GaIn4P4As (Cm), (010) face, 6.2 Å film by SCAN => E_vac − E_VBM 5.39 eV
MoSnHfS6, two-dimensional crystal by HSE06@PBE => electron affinity (EA) 5.19 eV
NiAs-type PtSb (P63/mmc), (11-20) surface, 4.2 Å film by SevenNet-0 (machine-learned potential) => surface formation energy 0.41 J/m2
La2InScO6 (R3) by optB88-vdW => CBM effective mass 0.75 mₑ
TaWMo (Fmm2) by PBE => atomic volume 16.6 A^3/atom
fluorite zirconium oxide, neutral Li_i center, 24-atom cell by PBEsol (remark: doubtful) => net spin magnetisation per cell 0.013 Bohr magnetons, largest local magnetic moment (spin contribution) 0.001 Bohr magnetons
hexagonal diamond Si (P63/mmc), (11-20) surface, 3.8 Å film, hydrogen-capped by PBE => E_vac − E_VBM 5.65 eV
aluminium tantalate (C2/m), N_O center (site 1 of 4), 1 in 24 by PBEsol => substitutional energy 5.10 eV
Ge2Bi2InGaSe8, two-dimensional crystal by PBE => mean nearest-neighbor separation 2.709 Å, vertical distance between the top and bottom atoms 10.20 Å, unit cell dimension a 3.976 Å, lattice parameter b 7.076 Å, average bond length from In to its 6 closest atoms 2.831 Å, average bond length from Ga to its 6 closest atoms 2.794 Å
Sn3La5 (P63/mcm) by r2SCAN => density of states within about 0.4 eV of the Fermi energy 0.900 states/eV per atom
1T-SnSSe, two-dimensional crystal, 3 layers by PBE+D3(BJ) => CBM effective mass 0.36 mₑ
InAlAsSb (R3m), (11-20) surface, 3.9 Å film by LDA => E_vac − E_VBM 5.04 eV
lithium manganese arsenate (I-4), (100) face, 5.0 Å film by PET-OMat-S (machine-learned potential) => surface formation energy 0.54 J/m2
Pt3Zr2S2Se8 (P-3m1), Cl_S center, 1 in 6 by MACE-MPA-0 (machine-learned potential) (remark: doubtful: it includes the strain energy of another functional's geometry) => substitutional energy -0.40 eV
zirconium carbosulfide MAX phase by revPBE => density of states within about 0.2 eV of the Fermi energy 0.196 states/eV per atom
rock-salt ScN (Fm-3m) by PBEsol => atomic volume 11.1 A^3/atom; vs lab value: volume = 10.94 Å³/atom (diffraction)
TaVO5 (P21/m), (010) surface, 5.6 Å film by PBE+U => E_vac − E_VBM 6.65 eV
rhombohedral BiAlO3 (R3c) by r2SCAN => calculated band gap 3.36 eV
cadmium chromium selenide spinel, neutral v_Cd center, 28-atom cell by r2SCAN (remark: doubtful: the moment doesn't fit the electron count, so bands are partly filled on this k-mesh) => net spin magnetisation per cell 22.11 Bohr magnetons, largest local magnetic moment (spin contribution) 3.177 Bohr magnetons
MoSeTe (Pm) by LDA => density of states within about 0.4 eV of the Fermi energy 0.358 states/eV per atom
GaTi2 (P63/mmc) by PBEsol => unit cell dimension a 4.474 Å, lattice constant c 5.385 Å, ρ 5.887 g/cm3, mean nearest-neighbor separation 2.620 Å, shortest interatomic distance 2.583 Å; vs lab value: a = 4.51, c = 5.5 Å (Ni2In type, approximate composition, X-ray diffraction)
AlScY2N4 (Cm) by PET-OMat-S (machine-learned potential) => ΔHf -1.49 eV atom⁻¹
Cu2SrGe2 (I4/mmm), (100) face, 6.3 Å film by PBE (remark: doubtful: it includes the strain energy of another functional's geometry) => surface formation energy 0.96 J/m2
ordered Sn0.25Si0.75O2 (P2/m) by PBE => unit cell dimension a 4.352 Å, lattice parameter b 2.833 Å, lattice constant c 8.854 Å, β (conventional cell) 90.35 deg